First-principles data

CdZnO2 (R3m), +1% uniaxial strain parallel to [0001] / B3LYP / calculated band gap Eg 1.7 eV
HfSn2S4Se2, atomically thin sheet / GGA-PBE / calculated band gap Eg 0.7 eV
wurtzite MgTe / HSE06@PBE / calculated band gap Eg 3.3 eV [measured: band gap = 3.49 eV (β, wurtzite, direct)]
LaScO3 (P3m1) / B3LYP / calculated band gap Eg 5.5 eV [measured: LaScO3 (Pnma): band gap = 6.0 eV (onset of optical conductivity)]
Ge5Si3 (Pmm2), +1.5% uniaxial strain along [100] / GFN1-xTB (tight binding) / calculated band gap Eg 0.3 eV
BeY3PS4 (P-43m), in the BeSc3PS4 lattice / HSE / calculated band gap Eg 2.4 eV
MgAl2SiO6 (P-3m1), ε_biax = +1.5% in the (0001) plane / r2SCAN0 / calculated band gap Eg 3.9 eV
cubic BaTiO3 (Pm-3m), relaxed from Pm-3m / HSE / calculated band gap Eg 3.2 eV [measured: band gap = 3.41 eV (thermal gap from high-temperature equilibrium conductivity (above 600 C), conductivity minimum vs PO2)]
WMo3S6Se2 (Pmm2) / HSE06@PBE / calculated band gap Eg 1.3 eV
In3GaAl2N6 (P3m1), ε_biax = +1.2% in the (11-20) plane / HSE06@PBE / calculated band gap Eg 1.5 eV
cubic PbZrO3 / GGA-PBE / calculated band gap Eg 2.3 eV
SnGeSb4Te8, atomically thin sheet / GGA-PBE (remark: doubtful: the k-points may have missed a band edge, or a crossing of bands) / calculated band gap Eg 0.2 eV